Simulation summary

Dy2O2I (P-3m1) by HSE06 (remark: 4f levels left out) -> calculated energy band gap 0.00 eV
Ru2CoTiB (P4/mbm) by r2SCAN -> B0 260 GPa
W5V4S (Cmcm) by PBEsol -> surface energy weighted by Wulff facet area fractions 2.52 J/m², largest {hkl} Wulff area fraction 43 %, flatness of the equilibrium crystal shape 1.73, elongation of the Wulff polyhedron 1.03, sphericity Ψ of the equilibrium particle shape 0.86, 5 nm particle formation energy 0.028 eV per atom
cerussite (lead carbonate) (Pnma) by r2SCAN -> B0 66 GPa; vs experiment: bulk modulus = 63 GPa (powder, high-pressure X-ray diffraction)
gamma-P3N5 (Imm2) by r2SCAN -> cell volume per atom 9.4 Å3/atom; vs experiment: volume = 9.25 Å³/atom (diffraction)
Rb7CaSbTe3 (Immm) by r2SCAN+rVV10 -> density 3.26 g/cc, E_compound − E_competing phases 66 meV atom⁻¹, E_coh 2.60 eV per atom
Ag2GeTe2S (Cmc2_1) by HSE06+D3 -> calculated smallest valence-to-conduction band separation at the same k-point 1.09 eV, calculated band gap including spin-orbit coupling 0.80 eV, density 6.00 g/cc, E_compound − E_competing phases 84 meV atom⁻¹
Ga3AuAs2Te2 (P-4m2) by r2SCAN -> cell volume per atom 26.3 Å3/atom
HfMgK2S4 (I-42m) by r2SCAN+rVV10 -> magnetic moment 0.00 μB per atom
Cu2RuTi2(001) surface (I4/mmm) by r2SCAN -> γ_surf 2.24 J/m²
ordered Hf1.5Zr2.5N(110) surface (Ibam) by r2SCAN -> E_vac − EF 3.66 eV
FeNiRh2Zn2 (P-3m1) by r2SCAN -> magnetic moment 0.74 μB per atom
Al3RuSc2 (P6_3/mmc) by r2SCAN -> cell volume per atom 17.2 Å3/atom
MoSc22LuSe24S24 (P1) by r2SCAN -> cell volume per atom 21.5 Å3/atom
OsTe2 (osmium ditelluride) (Pa-3) by r2SCANh -> ΔEf -0.20 eV per atom
Mg25Al2O28 (C2/m) by r2SCAN -> cell volume per atom 9.3 Å3/atom